In the lab, InP (F-43m) shows a surface energy of 0.86 J/m² (single crystal, (110) face, indentation bend fracture). PET-OMat-S (machine-learned potential) gives the (10-10) surface of wurtzite InP (P63mc) (7.1 Å film) a surface energy of 0.50 J/m².

r²SCAN predicts that the (11-20) surface of Al2PAs (R3m) (3.9 Å film) has an ionization potential of 6.14 eV.

PET-OMAD-S (machine-learned potential) predicts that L12 Au₃Ag (Pm3̄m) has a volume of 16.8 Å³ per atom.

DFT-LDA predicts that the (100) surface of ZrLi (P4/nmm) (6.0 Å film) has a calculated band gap of 0.00 eV.

GGA-PBE predicts that the (101) surface of BaMn2P2 (I4/mmm) (7.3 Å film) has a density of states within about 0.2 eV of the Fermi level of 0.811 states/eV per atom, a spin polarisation near the Fermi level of -48.20 % and a largest spin moment on one atom of 2.896 μB.

LDA+SOC predicts that a nanosheet of HfPtS₂Se₂ (Pm) (1 layer) (remark: doubtful) has an ionization potential of 5.51 eV.

r²SCAN gives the (11-20) surface of NaBiTe2 (R3m) (5.2 Å film) a calculated smallest direct gap of 1.266 eV.

Experiment gives W0.5Mo0.5SSe (alloy, P63/mmc) an optical gap of 1.74 eV (nanostructure, UV-Vis absorbance). HSE predicts that ordered W₀.₅Mo₀.₅SSe (Pm) has a calculated widest gap near the Fermi level of 1.327 eV and a calculated gap between filled and empty levels of 1.327 eV.

GGA-PBEsol predicts that a (101̄0)-oriented film of AuZnGa (about 12 Å thick (on the ordered crystal's own axes), with Cu for the outermost Au) has a calculated band gap of 0.00 eV.

revPBE predicts that the ZrAgZnC₂(100) surface (I4̄m2) (4.1 Å film) has a density of states within about 0.2 eV of the Fermi level of 0.553 states/eV per atom.

GGA-PBEsol gives the (001) surface of alpha-Sr2VO4 (I4/mmm) (18.8 Å film) a net magnetic moment of 0.11 μB per atom.

GGA-PBEsol gives Ga₆Al₅InAs₃Sb₉ (Cm) a calculated band gap of 0.22 eV.

BLYP gives a neutral Ga vacancy in B2 NiGa (Pm-3m) (32-atom cell, Ga-rich) (remark: doubtful: it includes the strain energy of another functional's geometry) a formation energy of 0.08 eV.

GGA-PBEsol gives a sheet of Y2ClF (remark: doubtful: it includes the strain energy of another functional's geometry) an energy of mixing from YCl and YF as such sheets of -29.82 meV/atom.

GGA-PBEsol predicts that neutral V_O (site 2 of 2) in CoBi₂SnO₆ (R3) (30-atom cell, from the pure elements) has a formation energy of 3.70 eV.

As measured, bulk PdSeS (alloy, Pbca) has a band gap of 0.65 eV. GGA-PBEsol gives the PdSeS(010) surface (Pca2₁) (11.4 Å film) (remark: doubtful: the gap is so narrow that the bands may be crossed or inverted) a calculated band gap of 0.03 eV.